DFT results

IrRu2Nb (space group P4/mmm, tetragonal); r2SCAN meta-GGA; volume: 15 Å³ per atom
Zn3RhCa2 (space group P6_3/mmc, hexagonal); r2SCAN meta-GGA; volume: 19 Å³ per atom
La4BBr5 (space group C2/m); r2SCAN+rVV10; volume: 32 Å³ per atom
C13H14N6O2 (space group P-1, triclinic); r2SCAN+rVV10; volume: 9 Å³ per atom
Rh5NiZr2 (space group Pbam, orthorhombic); r2SCAN meta-GGA; volume: 15 Å³ per atom
Ru2OBr8 (space group C2/m); r2SCAN+rVV10; volume: 27 Å³ per atom
BaGeSi (space group P2_13, cubic); r2SCAN meta-GGA; volume: 27 Å³ per atom
U3Cs2Se8 (space group C2/m, monoclinic); r2SCAN+rVV10; volume: 38 Å³ per atom
Rh4Mg8B (space group Fd-3m, cubic); r2SCAN meta-GGA; volume: 17 Å³ per atom
GaCs3S3 (space group C2/m, monoclinic); r2SCAN+rVV10; volume: 34 Å³ per atom
Cs3SbAt (space group C2/m); r2SCAN+rVV10; volume: 55 Å³ per atom
CsGaI4 (space group I-4); r2SCAN+rVV10; volume: 43 Å³ per atom
FeNb3(PO4)6 (space group R3); r2SCAN+U; volume: 14 Å³ per atom
C7H6N4S3 (space group P2_1, monoclinic); r2SCAN+rVV10; volume: 11 Å³ per atom [measured: volume = 11.49 Å³/atom (100 K, diffraction)]
Sn3Sc5Si (space group P6_3/mcm, hexagonal); r2SCAN meta-GGA; volume: 22 Å³ per atom
AuPdCa4 (space group P4/mmm, tetragonal); r2SCAN meta-GGA; volume: 30 Å³ per atom